GFN1-xTB (tight binding) predicts that Al5P2As3 [No. 160] has a V/N of 21 Å³/atom. DFT-PBEsol predicts that NiSrSi2 [No. 12] has a V/N of 18 Å³/atom. PET-MAD-S 1.6 (machine-learned potential) gives Ag3PS4 [No. 31] ((100) biaxial strain, ε = -0.5%) a V/N of 21 Å³/atom. In experiments on unstrained Ag3PS4 (Pmn21), the volume is 21.32 Å³/atom (diffraction). r2SCAN+D4 predicts that CsKRb2Ag4Te4 [I4mm] has a V/N of 33 Å³/atom. WC predicts that MnAlF5 [Immm] (+2.4% biaxial strain in the (100) plane) has a V/N of 13 Å³/atom. In the lab, unstrained MnAlF5 (Cmcm) shows a volume of 12.03 Å³/atom (diffraction). PET-MAD-S 1.6 (machine-learned potential) predicts that Sn2CdSe2Te [No. 156] ((0001) biaxial strain, ε = +3%) has a V/N of 28 Å³/atom. r2SCAN-L predicts that OsTi2 [No. 164] has a V/N of 15 Å³/atom. PET-OMat-S (machine-learned potential) gives PbSn4SeTe4 [No. 8] a V/N of 33 Å³/atom.